Calculated properties

formula & symmetry & system & theory & result & expt. \\
\hline
Pd & Fm-3m & - & DFT-LDA & cell volume per atom 14.2 Å^3/atom & volume = 14.75 Å³/atom (diffraction) \\
WSSe & - & atomically thin sheet & WC & VBM depth below vacuum 5.41 eV & - \\
lanthanum cobalt oxide (LaCoO3) & R-3c & - & HSEsol & theoretical band gap 0.00 eV & band gap = 0.3 eV \\
SnGeSi2O8 & Amm2 & - & WC & orientationally averaged effective hole mass (harmonic average) 1.466 m_e & - \\